Simulation summary

crystal	space group	system	expt.	theory	remark	result
Pb2HfSnO6	Pmm2, No. 25	-	-	DFT (PBEsol)	-	calculated smallest direct gap 1.976 eV
SrPbHf2O6	Fm-3m, No. 225	-	-	SCAN	-	volume 13.7 Å³/atom
CsAuCuI3	Ama2	-	-	DFT (PBE)	without LO-TO splitting	top optical phonon 130 cm-1
tetradymite-type Sb2SeTe2	-	-	volume 30.32 Å³/atom (302 K, diffraction)	rev-vdW-DF2	-	volume 30.8 Å³/atom
CdSi2	R-3m	-	-	MACE-MPA-0 (machine-learned potential)	-	volume 20.6 Å³/atom
Nb2S5	C2/m, No. 12	-	-	HSE03	-	calculated band gap 0.00 eV
WMoS2Se2	P-6m2	-1.5% biaxial strain in the (0001) plane	-	PBE+D3(BJ)	-	strain normal to the (0001) plane 0.544 %
B2 ScCu	Pm-3m	-	-	WC	-	density of states within about 0.2 eV of the Fermi level 0.684 states/eV per atom; mean Fermi velocity 4.807 10⁵ m/s
CsLiZnF4	P4/mmm, No. 123	pressurized to 4 GPa	-	DFT (PBE)	-	volume 15.6 Å³/atom
PtMoSe3Te	P3m1, No. 156	-	-	HSE06 hybrid DFT	-	calculated band gap 0.00 eV
HfZrCrN3	P3m1, No. 156	-	-	r2SCAN meta-GGA	-	energy of formation -1.57 eV/atom
LuScN2	C2/m, No. 12	-	-	AM05	doubtful: it includes the strain energy of another functional's geometry	energy of formation -1.93 eV/atom
Ag5InSn2	Pmm2, No. 25	-	-	DFT (PBE)	-	density of states within about 0.2 eV of the Fermi level 0.289 states/eV per atom
KSrZrBiO6	F-43m	-	-	SevenNet-0 (machine-learned potential)	-	volume 14.9 Å³/atom
Ga3AlN4	Cm, No. 8	ε_biax = +3% in the (001) plane	-	PET-OMat-S+D3(BJ) (machine-learned potential)	-	energy relative to the unstrained cell 20.05 meV/atom; mean in-plane stress, positive in tension 9.198 GPa
B20 FeSi	-	-	band gap 0.06 eV (electrical transport)	HSE06 hybrid DFT	doubtful: the step to a band edge, which was taken from another method's bands, may not hold here	calculated band gap 1.41 eV
Cd3ZnO4	P-43m, No. 215	-	-	PBE+D3(BJ)	-	volume 15.2 Å³/atom
HfSSe	-	two-dimensional structure, uniaxial Δa/a0 = +3.2% at fixed transverse dimensions, with a the shortest lattice vector	-	DFT (PBEsol)	doubtful	ionization energy 5.71 eV
Au3Ag2Sn	C2/m	-2.4% biaxial strain in the (001) plane	-	DFT (PBEsol)	-	density of states within about 0.2 eV of the Fermi level 0.213 states/eV per atom; mean in-plane stress, positive in tension -6.339 GPa
IrAsI	-	two-dimensional structure, +3% in-plane biaxial strain	-	r2SCAN meta-GGA	doubtful	work function 4.23 eV
Cu2In2S3Se	C2, No. 5	ε_biax = -1.5% in the (001) plane	-	PBE+D3	-	volume 21.7 Å³/atom
NiCd3	Pm-3m, No. 221	keeping the PdCd3 lattice	-	r2SCAN meta-GGA	-	density of states within about 0.2 eV of the Fermi level 0.420 states/eV per atom; mean Fermi velocity 9.009 10⁵ m/s; largest spin moment on one atom 0.000 μB
WNbSi4	Cmmm, No. 65	-	-	WC	doubtful: it includes the strain energy of another functional's geometry	energy of formation -0.47 eV/atom
Zn4GeSiO8	I-4, No. 82	-	-	DFT (PBE)	doubtful: it includes the strain energy of another functional's geometry	energy of formation -1.72 eV/atom